Hg₃SbAs₂P₃ in Cm, monoclinic by r2SCAN+D3(BJ) => atomic volume 26 Å3/atom
Cs₅AgCl₄ in I4/mmm, tetragonal, +0.8% uniaxial strain parallel to [001] by DFT (PBEsol) => atomic volume 43 Å3/atom
ordered Mg₀.₅Zn₀.₅O in R3m, rhombohedral, -1% biaxial strain parallel to (0001) by r2SCAN meta-GGA => atomic volume 12 Å3/atom
Sc₃CoIrSn in I4/mmm, tetragonal by SevenNet-0 (machine-learned potential) => atomic volume 19 Å3/atom
FeTe in Fm-3m by DFT (PBEsol) (remark: not the ground state) => atomic volume 19 Å3/atom [measured: FeTe (P63/mmc): volume 17.67 Å³/atom (diffraction)]
B2 FeSi, +3% biaxial strain parallel to (001) by DFT (PBEsol) => atomic volume 11 Å3/atom
Zr₄CoPd in I422, tetragonal by HSE06 hybrid DFT => atomic volume 19 Å3/atom
Co₄Al₂InGe in Pmmm, orthorhombic by HSEsol (remark: doubtful) => atomic volume 12 Å3/atom
BaHSI in P6₃mc, hexagonal by PET-OMAD-S (machine-learned potential) => atomic volume 33 Å3/atom
Na₂Au₂SnPbO₄ in C2, monoclinic by SevenNet-l3i5 (machine-learned potential) (remark: doubtful: it relaxed to a cell whose proportions differ from the given one's by over 8%) => atomic volume 16 Å3/atom
InSb in Cmcm, orthorhombic by SevenNet-0 (machine-learned potential) (remark: doubtful) => atomic volume 30 Å3/atom [measured: InSb (F-43m): volume 33.85 Å³/atom (diffraction)]
KBiSSe in R3m by DFT (PBEsol) => atomic volume 28 Å3/atom
CdSnPAs in I2₁2₁2₁, orthorhombic, -2% biaxial strain parallel to (100) by N12 => atomic volume 26 Å3/atom
In2Te in R-3m, at 8 GPa by HSE06 hybrid DFT => atomic volume 26 Å3/atom
Mg₂Mn₂Ti in I4/mmm, tetragonal by WC (remark: doubtful) => atomic volume 16 Å3/atom
Li₃Ga in Fm3̄m, cubic, at a pressure of 3 GPa by HSEsol => atomic volume 14 Å3/atom
Na₂YBiTe₂Se₂ in P2/m, monoclinic by PET-MAD-S 1.6 (machine-learned potential) => atomic volume 30 Å3/atom
AuBr in I4₁/amd, tetragonal by r2SCAN meta-GGA => atomic volume 29 Å3/atom [measured: volume 27.85 Å³/atom (diffraction)]
RaAgSF in P4/nmm, tetragonal by PET-MAD-S 1.6 (machine-learned potential) => atomic volume 23 Å3/atom
NiWP2 in P63/mmc by r2SCAN+rVV10 => atomic volume 13 Å3/atom
ordered IrIn₀.₅Al₀.₅ in P4/mmm, tetragonal by DFT (PBEsol) => atomic volume 15 Å3/atom
Hf2AlN MAX phase in P63/mmc by r2SCAN meta-GGA => atomic volume 16 Å3/atom
ZrO2 in Pca21 by DFT (PBEsol) => atomic volume 11 Å3/atom [measured: volume 11.28 Å³/atom (diffraction)]
Au₂HgSiTe₄ in I4̄2m, tetragonal by PET-OMat-S (machine-learned potential) => atomic volume 32 Å3/atom